Relaxed structures from a DFT study of interstitial W in AlN (P63mc)

They can include metastable forms and reference structures, such as a clean host or a free molecule. Learned potentials proposed many of the starting structures, and made any amorphous part.

A periodic cell (Al32N32W, charge +3, atomic moments summing to 0.9 μB), relaxed in r2SCAN with forces of up to 0.39 eV/Å left:
65
Lattice="7.7677 2.6908 -4.9791 -1.5535 8.0724 -4.9791 7.7677 2.6908 4.9791" pbc="T T T"
N 4.678 9.924 -8.095
N 7.761 9.862 -8.081
Al 6.196 8.976 -7.54
Al 3.234 9.115 -7.317
N 11.092 11.604 -5.744
N 4.637 6.316 -5.626
N 7.742 6.332 -5.608
N 6.131 8.945 -5.65
N 9.321 9.043 -5.581
N 3.098 9.013 -5.477
Al 7.633 9.817 -5.187
Al 11.009 9.82 -5.181
Al 4.666 4.544 -4.986
Al 7.697 4.563 -4.992
Al -0.003 7.199 -4.98
Al 3.111 7.182 -4.984
Al 6.184 7.191 -5.016
Al 9.292 7.207 -5.018
Al 4.68 9.926 -4.992
Al 12.496 12.613 -5.012
Al 9.315 10.883 -3.795
N 1.539 4.508 -3.063
N 4.642 4.498 -3.109
N 7.708 4.552 -3.132
N 3.127 7.167 -3.108
N 6.222 7.237 -3.122
N 9.295 7.195 -3.124
N 12.403 7.236 -3.132
N 4.723 9.943 -3.133
N 13.943 9.904 -3.148
N 7.84 9.979 -3.138
N 10.793 9.975 -3.132
N 10.874 4.497 -2.917
Al 9.196 3.582 -2.637
Al 4.698 6.284 -2.551
Al 3.232 8.958 -2.646
Al 3.096 3.625 -2.5
Al 6.2 3.642 -2.515
Al -0.045 3.654 -2.514
Al 1.561 6.308 -2.532
Al 7.747 6.309 -2.511
Al 10.866 6.39 -2.549
Al 6.23 9.017 -2.528
Al 12.424 9.014 -2.534
Al 9.309 8.867 -2.394
N 9.105 3.534 -0.754
N 4.739 6.253 -0.664
N 3.087 3.613 -0.584
N 6.187 3.606 -0.629
W 10.876 4.443 -0.557
N 7.787 6.308 -0.616
N 13.954 6.317 -0.628
N 10.855 6.442 -0.623
N 6.257 9.01 -0.645
N 9.313 9.002 -0.57
N 1.52 0.95 -0.499
Al 6.239 7.21 -0.056
Al 3.088 1.845 0.044
Al 4.66 4.494 -0.042
Al 7.689 4.534 -0.014
Al 9.286 7.217 0.043
N 7.72 4.554 1.882
N 10.863 4.474 1.974
Al 6.177 3.646 2.463
Al 9.17 3.741 2.639

A periodic cell (Al32N32W, charge +2), relaxed in DD-RSH-CAM:
65
Lattice="7.7677 2.6908 -4.9791 -1.5535 8.0724 -4.9791 7.7677 2.6908 4.9791" pbc="T T T"
W 6.027 10.651 -9.091
N 7.764 9.844 -8.01
N 4.709 9.903 -7.72
Al 3.128 8.98 -7.377
Al 6.218 8.86 -7.277
Al 12.315 12.491 -5.823
N 10.773 11.605 -5.654
N 7.781 6.407 -5.587
N 4.702 6.272 -5.533
N 3.093 8.963 -5.457
N 9.335 8.983 -5.535
N 6.221 8.976 -5.404
Al 7.757 4.707 -5.068
Al 3.159 7.146 -4.958
Al 10.885 9.878 -4.95
Al 4.664 4.479 -4.929
Al 6.212 7.178 -4.91
Al 9.346 7.212 -4.946
Al 4.645 9.879 -4.914
Al 7.802 9.881 -4.927
N 1.572 4.485 -3.07
N 10.825 4.502 -3.073
N 3.093 7.129 -3.083
N 9.323 7.165 -3.056
N 10.907 9.903 -3.054
N 4.648 4.494 -3.03
N 7.733 4.49 -3.032
N 6.221 7.146 -3.037
N 12.396 7.204 -3.036
N 7.82 9.875 -3.033
N 13.986 9.859 -3.047
N 4.642 9.86 -2.871
Al 2.97 8.889 -2.58
Al 0.025 3.628 -2.501
Al 3.105 3.587 -2.453
Al 6.313 8.921 -2.546
Al 9.386 8.957 -2.508
Al 9.345 3.618 -2.39
Al 1.562 6.25 -2.449
Al 4.651 6.281 -2.447
Al 7.777 6.281 -2.438
Al 10.872 6.279 -2.446
Al 12.432 8.983 -2.449
Al 6.116 3.655 -2.292
N 3.098 3.586 -0.559
N 10.908 6.248 -0.552
N 4.66 6.292 -0.557
N 13.999 6.322 -0.62
N 9.445 8.898 -0.62
N 6.261 8.95 -0.626
N 1.492 0.855 -0.514
N 9.314 3.596 -0.526
N 7.78 6.284 -0.547
N 6.197 3.623 -0.419
Al 7.962 9.732 -0.099
Al 3.073 1.803 0.033
Al 9.365 7.133 0.023
Al 6.212 7.17 0.037
Al 4.616 4.517 0.064
Al 7.784 4.509 0.061
Al 10.883 4.476 0.058
N 7.804 4.513 1.953
N 10.898 4.476 1.963
Al 6.213 3.7 2.434
Al 9.338 3.585 2.524
